Simulation summary

1. beta-SiC: WC computed widest DOS gap near the Fermi level EF 1.287 eV, computed ε(lowest unoccupied) − ε(highest occupied) 1.287 eV; vs measured: band gap 2.39 eV (3C)
2. SnPtS₄ (space group P3m1, trigonal), N_S (site 2 of 4), 6.25% N-doped: PBE+D3(BJ) a 3.589 Å, cell parameter along the c axis 10.48 Å, average of the 3 shortest interatomic distances from the doping site 2.153 Å, change in average atomic volume -4.814 %
3. NaGaSe2 (space group I4/mcm), (101) surface, 4.9 Å film: PBE0@PBE computed bandgap 3.44 eV
4. Ga3AlAs4 (space group P3m1), neutral As vacancy (site 4 of 4), 32-atom cell: rev-vdW-DF2 (remark: doubtful) net spin magnetic moment per cell 0.001 μ_B, largest single-site spin moment (m_max) 0.000 μ_B
5. NbTi₃O₈ (space group P2/m, monoclinic), v_O[0] (site 3 of 4), 24-atom host supercell, chemical potentials taken from the elemental phases: MACE-MPA-0 (machine-learned potential) defect formation enthalpy ΔHf 5.24 eV
6. InGaSe₂, Pb_Ga in a sheet, 1 out of 9: DFT-PBEsol a 3.903 Å, vertical height h between the lowest and highest atoms 5.336 Å, average of the 4 shortest interatomic distances from the doping site 2.846 Å, change in the in-plane area per atom 1.986 %
7. MoCoAl₁₀ (space group R-3, rhombohedral), Zn_Al (next to 9 Al and 3 Co), 10% Zn-doped: LDA (VWN) density of states within about 0.4 eV of the Fermi energy 0.363 states/eV per atom
8. BiSbSTe2 (space group C2/m), sheet, 1 layer: PBE+D3(BJ) electron affinity 4.25 eV
9. Mn2AlAs (space group P21): DFT-PBE density of states within about 0.2 eV of the Fermi energy 0.573 states/eV per atom, spin polarization near EF -25.61 %, largest single-site spin moment (m_max) 2.146 μ_B
10. La₂AlGaO₆ (space group R-3, rhombohedral): PBE0 computed bandgap 6.73 eV
11. BaSrPI (space group R3m, rhombohedral): RPBE computed widest DOS gap near the Fermi level EF 1.509 eV, computed ε(lowest unoccupied) − ε(highest occupied) 1.509 eV
12. Ga₆P₅As (space group P3m1, trigonal), v_P[0] (site 2 of 5), 36-atom host supercell, chemical potentials taken from the elemental phases: DFT (LDA) (remark: doubtful: it includes the strain energy of another functional's geometry) defect formation enthalpy ΔHf 3.64 eV
13. MoSTe (space group P-3m1), sheet, 2 layers: DFT (LDA) cleavage energy 0.21 J/m^2
14. Ta₆GeSi (space group Pm-3, cubic), Al_Si, 1 out of 4: DFT-r2SCAN a 5.138 Å, average of the 12 shortest interatomic distances from the doping site 2.907 Å, change in average atomic volume 0.612 %
15. C, Li_C in a sheet, 1.39% Li-doped: DFT-HSE06 (remark: doubtful: the k-mesh, or the interpolation on it, may be too coarse) computed widest DOS gap near the Fermi level EF 0.666 eV, computed ε(lowest unoccupied) − ε(highest occupied) 0.666 eV, net spin magnetic moment per cell 1 μ_B, largest single-site spin moment (m_max) 0.275 μ_B
16. GaB2As3 (space group P3m1), C substituting for B (site 1 of 2), 1 in 8: SCAN (remark: doubtful: it includes the strain energy of another functional's geometry) energy of substitution 2.92 eV
17. (11-20) alpha-GeTe surface (space group R3m, rhombohedral), slab thickness = 8.3 Å: PET-MAD-S 1.6 (machine-learned potential) surface energy σ 0.27 J/m^2
18. Si₃Ge (space group P-4m2, tetragonal): DFT-PBEsol mass density 3.136 g/cm^3, mean NN distance 2.372 Å, Si–neighbour distance averaged over the 4 closest atoms 2.375 Å, Ge–neighbour distance averaged over the 4 closest atoms 2.398 Å
19. cubic perovskite SrFeO₃, La_Sr, 14.3% La-doped: DFT-PBE a 3.853 Å, average of the 12 shortest interatomic distances from the doping site 2.679 Å, change in average atomic volume 0.053 %
20. (010) ScInN₂ surface (space group C2/m, monoclinic), slab thickness = 6.5 Å: DFT-PBEsol surface energy σ 2.11 J/m^2
21. Si-XII: DFT-PBE a 9.446 Å, cell parameter along the c axis 5.657 Å, mass density 2.561 g/cm^3, mean NN distance 2.365 Å, d_min (non-H atoms only) 2.360 Å; vs measured: Si (diamond type, Fd-3m): density 2.33 g/cm³
22. (001) eta-AuSn₄ surface (space group Ccce, orthorhombic), slab thickness = 6.6 Å: DFT-PBEsol workfunction 4.06 eV
23. CsKCl₂ (space group P4/mmm, tetragonal): DFT (LDA) Voigt–Reuss–Hill shear modulus 14.77 GPa, polycrystalline Young's modulus (Hill) 37.25 GPa, Γ-point frequency of the computational cell's topmost phonon branch 171.5 cm^-1, Poisson's ratio from the Hill-averaged bulk and shear moduli 0.261, isotropic aggregate VP 3.578 km/s, transverse elastic wave velocity in the polycrystal 2.033 km/s
24. (001) K2NiF4-type Sr₂CrO₄ surface, slab thickness = 12.5 Å: DFT-PBEsol mean NN distance 2.086 Å, z_max − z_min of the slab's atomic positions 10.17 Å, min. internuclear distance 1.876 Å
25. (101) HfWO₄ surface (space group P4/mmm, tetragonal), slab thickness = 11.6 Å: DFT-PBE workfunction 3.82 eV
26. CSi3 (space group P3m1), neutral Si vacancy (site 5 of 6), under -0.5% of biaxial strain in the (0001) plane, 32-atom cell: DFT-PBEsol average outward breathing displacement of the defect's nearest neighbours -0.412 Å, maximum host-atom displacement Δr_max 0.490 Å
27. (001) TiTaSi₄ surface (space group P2/c, monoclinic), slab thickness = 8.3 Å: DFT-PBE workfunction 4.27 eV
28. (11-20) TiVC₂ surface (space group R-3m, rhombohedral), slab thickness = 4.5 Å: DFT-PBE density of states within about 0.2 eV of the Fermi energy 0.569 states/eV per atom
29. BiSbTe3 (space group R3m): PBE+D3(BJ) mean atomic volume 32.6 Å3/atom
30. SbNbSe₄ (space group P2/m, monoclinic), two-dimensional structure, 1L: PET-OMat-S (machine-learned potential) (remark: doubtful: it includes the strain energy of another functional's geometry) ΔHf -0.48 eV atom⁻¹
31. (010) In₃Al₂GaP₃As₃ surface (space group Cm, monoclinic), slab thickness = 12.3 Å: DFT-PBEsol electron affinity 4.15 eV
32. HfSiO₄ (space group I4₁/amd, tetragonal): DFT (LDA) mean atomic volume 10.4 Å3/atom; vs measured: volume 10.73 Å³/atom (diffraction)